Simulation summary

According to GGA-PBE, orthorhombic Mo1 Si8 Ta2 W1 [Cmm2] has a N(E) within ~0.4 eV of E<sub>F</sub> of 0.246 states/eV per atom.
At the GGA-PBE level, In2GaAlO6 [P-6m2] shows a unit cell dimension a of 3.324 Å, a c-axis length of 12.10 Å, a crystal density of 6.054 g/cm^3, a mean distance to the closest neighbouring atom of 1.984 Å, a minimum first-shell distance around In of 2.202 Å and a distance from indium to the furthest atom in its first coordination sphere of 2.203 Å.
At the GGA-PBEsol level, tetragonal manganese niobate [P4<sub>2</sub>/mnm] shows a highest spin magnetic moment among all atomic sites of 4.228 μB.
At the GGA-PBEsol level, monoclinic H2 K1 O3 P1 Te1 [Cm] shows a unit cell dimension a of 6.662 Å, a b-axis length of 6.381 Å, a c-axis length of 6.430 Å, a crystal density of 3.162 g/cm^3, a mean distance to the closest neighbouring atom of 1.568 Å and a conventional-cell β of 107.9 degrees.
According to LDA, Co2PdNi [Pmmm] has a net spin moment of 1.2 μB per atom.
According to PET-OMat-S (machine-learned potential), HfZrCN [P3m1] has an isotropic shear modulus μ (Hill approximation) of 144.0 GPa, a polycrystalline Young's modulus (Hill) of 357.2 GPa, a C<sub>11</sub> of 442.8 GPa, a C<sub>12</sub> of 132.3 GPa, a C<sub>13</sub> of 104.4 GPa and a C<sub>33</sub> of 492.8 GPa.
At the MACE-MPA-0+D3(BJ) (machine-learned potential) level, 3C-silicon carbide [F-43m] (-2% biaxial strain in the (001) plane) shows a volume of 10 Å^3/atom. In experiments on unstrained SiC (F-43m), the volume is 10.35 Å³/atom (diffraction).
At the GGA-PBEsol level, monoclinic Ba3 Hf1 O9 Ti2 [Cm] shows a unit cell dimension a of 9.906 Å, a b-axis length of 5.711 Å, a c-axis length of 7.003 Å, a crystal density of 6.960 g/cm^3, a mean distance to the closest neighbouring atom of 2.139 Å and a conventional-cell β of 90.08 degrees.
According to PBEsol+U, rhombohedral Ca1 Ce1 Fe2 O6 [R32] (at 2 GPa) has a net spin moment of 1.0 μB per atom.
At the GGA-PBE level, xifengite (Fe<sub>5</sub>Si<sub>3</sub>) shows a N(E) within ~0.4 eV of E<sub>F</sub> of 0.834 states/eV per atom, a spin polarization around the Fermi energy of -39.52 % and a highest spin magnetic moment among all atomic sites of 1.755 μB. In experiments on Fe5Si3 (P63/mcm), the ordered moment is 1.55 μB (D8_8 (Mn5Si3 type), for Fe, 0 K, 6g site).
According to MACE-MPA-0 (machine-learned potential), tetragonal Ca1 O9 Pb2 Ta3 [P4/mmm] has a volume of 13 Å^3/atom.
According to GGA-PBE, HfMoS4 [Pm] (+1% biaxial strain in the (001) plane) has a N(E) within ~0.2 eV of E<sub>F</sub> of 0.545 states/eV per atom.